First-principles data

Q: What does r²SCAN give for Sm2HgGe2 (space group P4/mbm)?
A: The enthalpy of formation is -0.80 eV per atom.

Task: estimate the r2SCAN+rVV10 result for Na4CaP2 (space group R-3m).
Answer: atomic volume 22.2 Å^3/atom

Task: estimate the r2SCAN, at 300 K with vibrations result for cubic rubidium protactinium oxide RbPaO$_{3}$ (space group Pm$\bar{3}$m).
Answer: phonon-corrected volume V at 300 K from the r2SCAN meta-GGA 16.93 Å^3/atom

Task: estimate the r2SCAN+rVV10 result for cubic K2TeCl6 (space group Fm-3m).
Answer: total magnetic moment per atom 0.00 μB/atom

Task: estimate the r2SCAN, of the electrons alone, at long wavelengths result for NbO(AsO4) (space group P4/n).
Answer: refractive index 2.018 and Δn 0.057

Q: What does PBEsol, harmonic give for monoclinic Hf-Au compound HfAu$_{4}$ (space group P2$_{1}$/m)?
A: The mean force constant of Au (PBEsol) is 120 N/m.

Q: What does HSE06 give for monoclinic Al$_{6}$B$_{19}$O$_{30}$N$_{5}$ (space group Cm)?
A: The calculated energy band gap is 9.01 eV.

Q: What does r2SCAN+rVV10 give for rhombohedral Sn$_{2}$Br$_{3}$Cl$_{3}$ (space group R3)?
A: The atomic volume is 29.3 Å^3/atom.

In experiments on V2O5 (Pmmn), the smallest direct gap is 2.3 eV (powder, diffuse reflectance).
Q: What does r²SCAN give for V2O5 (space group P4/n)?
A: The calculated direct band gap is 1.51 eV.

Task: estimate the r2SCAN+D4 result for orthorhombic rhodium telluride RhTe$_{3}$ (space group Pnnm).
Answer: resistivity–mean free path product along the least favorable axis 505.8 10⁻¹⁶ Ω m² and ratio of the largest to the intermediate principal plasma frequency 1.1

Q: What does r²SCAN give for triclinic LiMoO$_{2}$(PO$_{4}$) (space group P1)?
A: The D$_{calc}$ is 3.83 g cm⁻³ and the cohesion energy is 5.27 eV per atom.

Q: What does r2SCAN+rVV10 give for orthorhombic cesium telluride Cs$_{2}$Te$_{3}$ (space group Immm)?
A: The total magnetic moment per atom is 0.00 μB/atom.

Task: estimate the rev-vdW-DF2 result for Cu2MoTe4 (space group I-42m).
Answer: atomic volume 27.4 Å^3/atom

In the lab, CsSbS2 (P21/c) shows a volume of 32.64 Å³/atom (diffraction).
Task: estimate the r2SCAN+rVV10 result for CsSbS2 (space group C2/c).
Answer: atomic volume 35.5 Å^3/atom

Task: estimate the r²SCAN result for trigonal BiGeSbO$_{6}$ (space group P312).
Answer: average energy of the polar LO modes 57 meV

Task: estimate the r²SCAN result for rhombohedral cesium lanthanum yttrium sulfide Cs$_{2}$LaYS$_{4}$ (space group R$\bar{3}$m) (remark: without LO-TO splitting).
Answer: highest-frequency Γ mode without LO–TO splitting 287 cm-1